DFT results

MACE-MPA-0 (machine-learned potential) gives MgCd₂Zn₂S₅ [C2/m] a volume of 18.6 Å³/atom.

DFT-r2SCAN gives TiRuIrAl [P4mm] (-1.5% uniaxial strain along [001]) a volume of 13.9 Å³/atom.

SevenNet-0 (machine-learned potential) gives Sn2GeSiO8 [Cmm2] (-3% uniaxial strain along [001]) a volume of 10.6 Å³/atom.

SevenNet-0 (machine-learned potential) gives Ga₄P₃As [R3̄m] a volume of 17.4 Å³/atom.

DFT-PBEsol predicts that SnGe2CO8 [Cmm2] has a volume of 9.7 Å³/atom.

DFT-PBEsol predicts that SiWO₅ [I4mm] (P = 15 GPa) has a volume of 13.6 Å³/atom.

PET-OMat-S (machine-learned potential) predicts that Sc3In2AlN6 [C2/m] (+1.5% biaxial strain in the (001) plane) has a volume of 11.8 Å³/atom.

PBE+D3(BJ) gives LiAlTe₂ [R3̄m] a volume of 23.2 Å³/atom.

rigid-ion Morse (force field) gives Sr2TiSnO6 [P4/mmm] (at 9 GPa) a volume of 12.1 Å³/atom.

PET-OMat-S (machine-learned potential) predicts that Ba2TiOF6 [Cc] (-1.5% uniaxial strain along [010]) has a volume of 16.1 Å³/atom. Experimentally, unstrained Ba2TiOF6 (Cc) has a volume of 15.49 Å³/atom (diffraction).

rSCAN gives AlB2-type YB2 [P6/mmm] a volume of 12.1 Å³/atom. When it is measured, the volume is 11.98 Å³/atom (diffraction).

PET-OMat-S+D3(BJ) (machine-learned potential) predicts that ZrGeSi₄N₈ [Pm] (uniaxial [001] strain of +2%) has a volume of 11.9 Å³/atom.

PET-OMAD-S (machine-learned potential) gives Mg₃CdO₄ [Pm3̄m] (+1% equibiaxial strain in (001)) a volume of 10.7 Å³/atom.

rigid-ion Morse (force field) gives MgZnO₂ [Pm] a volume of 11.8 Å³/atom.

MACE-MPA-0 (machine-learned potential) gives elpasolite-type Cs₂AgInF₆ a volume of 19.9 Å³/atom.

EAM (force field) predicts that NiCu₄ [C2/m] has a volume of 11.7 Å³/atom.

DFT-PBE predicts that TaNb3N4 [R-3m] (at 4 GPa) has a volume of 10.7 Å³/atom.

DFT-PBE gives V₂N [R3̄m] a volume of 10.7 Å³/atom.

DFT-PBE gives antiperovskite Sr3SnO [Pm-3m] a volume of 27.8 Å³/atom.

DFT-PBE predicts that AlAu [R3̄m] has a volume of 17.4 Å³/atom.

DFT (LDA) gives WO3 [Pm-3m] (+0.8% uniaxial strain along [001]) a volume of 13.7 Å³/atom. In experiments on unstrained WO3 (P21/c), the volume is 13.22 Å³/atom (diffraction).

DFT-PBEsol predicts that Hf₂ZrVO₈ [Cmmm] (-1.2% equibiaxial strain in (001)) has a volume of 11.6 Å³/atom.

SevenNet-l3i5 (machine-learned potential) predicts that perovskite SrCoO₃ (-2% equibiaxial strain in (111)) has a volume of 11.3 Å³/atom. As measured, unstrained SrCoO3 (Pm-3m) has a volume of 11.23 Å³/atom (diffraction).

DFT (LDA) gives In₂GaAlP₄ [R3m] a volume of 22.3 Å³/atom.